Computed values

* ordered Ta$_{0.5}$Nb$_{0.5}$P (Pc, #7): DFT (PBEsol) lattice parameter a 4.688 Å, lattice parameter b 4.688 Å, length of lattice vector c 6.111 Å, density ρ 8.993 g/cc, avg. NN distance r$_{NN}$ 2.513 Å, angle between the a and c axes of the conventional cell 112.6 °
* PbSiGe$_{2}$ (R3m, #160), aluminum dopant on a silicon site (AlSi), 1 in 7: DFT (PBEsol) lattice parameter a 4.159 Å, length of lattice vector c 20.90 Å, average bond length at the dopant site (4 nearest neighbors) 2.524 Å, change in cell volume per atom 0.184 %
* TiTaSi$_{4}$ (titanium tantalum silicide) (Amm2, #38): DFT (PBEsol) lattice parameter a 3.573 Å, lattice parameter b 3.528 Å, length of lattice vector c 13.58 Å
* ordered Ba$_{0.5}$Sr$_{0.5}$FI (Imma, #74): DFT (PBE) lattice parameter a 6.249 Å, lattice parameter b 6.257 Å, length of lattice vector c 18.99 Å
* ordered Mg$_{0.75}$Zn$_{0.25}$O (P4/mmm, #123): DFT (PBEsol) lattice parameter a 2.991 Å, length of lattice vector c 8.447 Å, density ρ 4.445 g/cc, avg. NN distance r$_{NN}$ 2.102 Å, minimum atomic pair distance r$_{min}$ 2.091 Å
* SnSSe (P6$_{3}$mc, #186), under +1.6% of biaxial strain in the (0001) plane (on the ordered crystal's own axes): PBE+D3(BJ) lattice parameter a 3.814 Å, length of lattice vector c 11.54 Å
* ordered Mg$_{0.5}$Zn$_{0.5}$Se (P3m1, #156), phosphorus dopant on a selenium site (PSe) (next to 1 Mg and 3 Zn), under -0.8% of biaxial strain in the (0001) plane, 1 in 18: DFT (PBEsol) lattice parameter a 4.053 Å, length of lattice vector c 6.739 Å, average bond length at the dopant site (4 nearest neighbors) 2.372 Å, change in cell volume per atom -0.185 %
* TaC (tantalum carbide) (P6$_{3}$mc, #186): DFT (PBEsol) lattice parameter a 3.396 Å, length of lattice vector c 10.98 Å
* CoNi$_{2}$Si$_{6}$ (cobalt nickel silicide) (Immm, #71): DFT (PBEsol) lattice parameter a 3.779 Å, lattice parameter b 5.349 Å, length of lattice vector c 11.32 Å, density ρ 5.005 g/cc, avg. NN distance r$_{NN}$ 2.302 Å, minimum atomic pair distance r$_{min}$ 2.294 Å
* wurtzite AlAs: DFT (PBEsol) lattice parameter a 4.010 Å, length of lattice vector c 6.581 Å
* MoSi (P213), Ga substituting for Si, 6.25% Ga: DFT (r2SCAN) lattice parameter a 4.869 Å, average bond length at the dopant site (13 nearest neighbors) 2.811 Å, change in cell volume per atom 0.545 %
* GaS (gallium sulfide) (R$\bar{3}$m, #166): r²SCAN+D3(BJ) lattice parameter a 3.586 Å, length of lattice vector c 23.18 Å, density ρ 3.929 g/cc, avg. NN distance r$_{NN}$ 2.329 Å, average layer spacing d$_{avg}$ 7.725 Å [expt.: a = 3.605, c = 23.45 Å (3-layer polytype, powder X-ray diffraction); GaS (hexagonal (lamellar), P63/mmc): density = 3.86 g/cm³]